DFT results

## B2 TiAu
DFT-LDA results
density of states within about 0.2 eV of the Fermi energy: 1.861 states/eV per atom
average vF: 2.489 10⁵ m/s
largest single-site spin moment (m_max): 0.000 Bohr magnetons
lab value: TiAu (orthorhombic Pmma): ordered moment 0.15 μB (for Ti, neutron diffraction)

## PtPdTeSe₃ (Pc), +3% biaxial strain in the (001) plane
rev-vdW-DF2 results
density of states within about 0.4 eV of the Fermi energy: 0.248 states/eV per atom
strain energy Es: 12.81 meV per atom
mean in-plane stress σ∥ (positive = tensile): 2.887 GPa